First-principles data

1. VO4BFH (No. 2): r²SCAN+U+rVV10 shear modulus G 22 GPa, elastic modulus 51 GPa
2. PtHf4C3 (No. 194): r2SCAN mass density 13.91 g/cm³, signed distance to the hull of all other phases (positive above) 80 meV per atom, cohesion energy 7.83 eV atom⁻¹, electronic DOS g(EF) 0.32 per eV per atom
3. Ti33N38 (No. 123): r2SCAN formation energy from the elements -1.75 eV atom⁻¹
4. CsGaRhRuO6 (C2221): r²SCAN+rVV10 shear modulus G 20 GPa, elastic modulus 55 GPa
5. BeZnSi2N4 (No. 7): HSE06 net magnetic moment μ 0.00 μ_B/atom
6. NbY3O7 (No. 199): r2SCAN average volume per atom 13.2 Å³ per atom
7. Rh2Li3NaO6 (No. 12), (001) slab, another cut of the same face: r2SCAN surface formation energy 1.35 J m-2
8. TaNbC2 (P63/mmc), (10-10) surface: r2SCAN work function Φ 3.43 eV
9. monoclinic GaAlO3 (C2/m): HSE06 calculated minimum direct band gap 5.22 eV, mass density 4.88 g/cm³ [observed: GaAlO3 (alloy, R-3c): band gap = 6.45 eV (film, XPS energy-loss onset)]
10. Tl2Bi3Te5 (R-3m), interstitial H: r2SCAN E_bind (single H interstitial) -0.45 eV, lattice volume expansion due to a single hydrogen interstitial 15.3 Å3, change in the cell's net magnetic moment due to a single hydrogen interstitial 0.00 μ_B
11. In2TeSe4 (No. 87): derived from HSE06, and from the study of self-trapping (r²SCAN+rVV10, with the carrier's self-interaction removed), with any spin-orbit correction calculated band gap (including any spin-orbit correction) minus the self-trapped hole level depth 1.39 eV
12. ZnMgO2 (No. 129): HSE06 calculated minimum direct band gap 4.79 eV [observed: ZnMgO2 (alloy, P63mc): band gap = 4.5 eV (film)]